Calculated properties

MnFeTe₂ (manganese iron telluride) (space group P3̄m1), ε_[0001] = -0.5%, uniaxial
functional: PBE
mean atomic volume: 19.7 Å³ per atom

ordered Hf₀.₅Zr₀.₅ (space group P6̄m2), under 4.5 GPa
functional: PBE
mean atomic volume: 22.0 Å³ per atom

CdGa₅P₄ (cadmium gallium phosphide) (space group R3m)
functional: GFN1-xTB (tight binding)
mean atomic volume: 25.7 Å³ per atom

NbSi₄C₅ (space group I4̄m2)
functional: GFN1-xTB (tight binding)
mean atomic volume: 11.8 Å³ per atom

MoO₂Se (space group P4/mmm), under 5 GPa
functional: PBE
mean atomic volume: 17.7 Å³ per atom

MoSeTe (space group R3m), -2.4% biaxial strain parallel to (0001)
functional: PBE+D3(BJ)
mean atomic volume: 20.9 Å³ per atom

ordered In₀.₅Al₀.₅N (space group P3m1), +1% biaxial strain parallel to (0001)
functional: PBE+D3(BJ)
mean atomic volume: 13.2 Å³ per atom

ErCuNiSi₂ (erbium copper nickel silicide) (space group I4̄m2)
functional: MACE-MPA-0 (machine-learned potential)
mean atomic volume: 15.3 Å³ per atom

ordered In₀.₂₅Ga₀.₇₅Se₀.₇₅S₀.₂₅ (space group P3m1)
functional: r²SCAN+rVV10
mean atomic volume: 24.9 Å³ per atom

SnSi₂CGe₂ (space group Imm2), +1% biaxial strain parallel to (001)
functional: PBEsol
mean atomic volume: 19.2 Å³ per atom

In₃PAs₂ (space group P6₃mc)
functional: GFN1-xTB (tight binding)
mean atomic volume: 27.5 Å³ per atom

PbFe₂ZrO₆ (lead iron zirconium oxide) (space group R3)
functional: SevenNet-0 (machine-learned potential)
mean atomic volume: 12.5 Å³ per atom

InGa2Al3P6 (space group Cm), +1.6% uniaxial strain along [001]
functional: SevenNet-l3i5 (machine-learned potential)
mean atomic volume: 21.8 Å³ per atom

δ-HfH₂
functional: PBE
mean atomic volume: 8.8 Å³ per atom
expt.: HfH2 (I4/mmm): volume = 8.79 Å³/atom (diffraction)

ordered In₀.₂₅Ga₀.₇₅As (space group Cm), +1.6% biaxial strain parallel to (100)
functional: rSCAN
mean atomic volume: 24.8 Å³ per atom

Sc4InN5 (space group R-3m), +2% biaxial strain in the (0001) plane
functional: PET-OMat-S (machine-learned potential)
mean atomic volume: 12.2 Å³ per atom

ordered Cd₀.₂Hg₀.₈Te (space group Imm2)
functional: SevenNet-l3i5 (machine-learned potential)
mean atomic volume: 36.8 Å³ per atom

SnNbMoSe6 (space group P3m1)
functional: rev-vdW-DF2
mean atomic volume: 22.6 Å³ per atom

TiMo (space group Cmmm), at 4 GPa
functional: LDA
mean atomic volume: 14.8 Å³ per atom

ordered Zr₀.₂₅Ti₀.₇₅O₂ (space group P2)
functional: PBEsol
mean atomic volume: 10.7 Å³ per atom

PtTl4 (space group Im-3m)
functional: LDA
mean atomic volume: 26.6 Å³ per atom

CdSc₆B₂Sb (space group P4/mmm), ε_[001] = +2.4%, uniaxial
functional: PBEsol
mean atomic volume: 20.0 Å³ per atom

TiPt3Se8 (space group C2/m), -2.4% biaxial strain in the (100) plane
functional: r²SCAN+D3(BJ)
mean atomic volume: 21.6 Å³ per atom

intermetallic Co₃Cu₄Al₅ (space group Cmm2)
functional: PBEsol
mean atomic volume: 12.8 Å³ per atom

Al₃NPAs (space group Imm2)
functional: r2SCAN
mean atomic volume: 17.1 Å³ per atom

ZrSiC2 (space group R3m), +1.2% biaxial strain in the (0001) plane
functional: PBEsol
mean atomic volume: 13.4 Å³ per atom

ordered Hf₀.₅Zr₀.₅N (space group P4mm), +1% biaxial strain parallel to (001)
functional: PET-MAD-S 1.6 (machine-learned potential)
mean atomic volume: 12.1 Å³ per atom

ordered Hf₀.₅Zr₀.₅Se₁.₂₅Te₀.₇₅ (space group Pm), +1.2% biaxial strain parallel to (100)
functional: PBE+D3(BJ)
mean atomic volume: 26.5 Å³ per atom

Ba₄SbNbS₈ (space group C2/m)
functional: SevenNet-l3i5 (machine-learned potential)
mean atomic volume: 28.6 Å³ per atom

HfTi₂V₂N₅ (hafnium titanium vanadium nitride) (space group R3̄m), ε_[0001] = +1.6%, uniaxial
functional: PBEsol
mean atomic volume: 9.4 Å³ per atom

ordered PbZr₀.₅Ti₀.₅O₃ (space group P4mm)
functional: PBEsol
mean atomic volume: 13.4 Å³ per atom

ZnS (zinc sulfide) (space group P6₃mc), starting from P63mc structure 1
functional: PET-OMAD-S (machine-learned potential)
mean atomic volume: 19.2 Å³ per atom
expt.: volume = 19.78 Å³/atom (16-layer polytype, diffraction)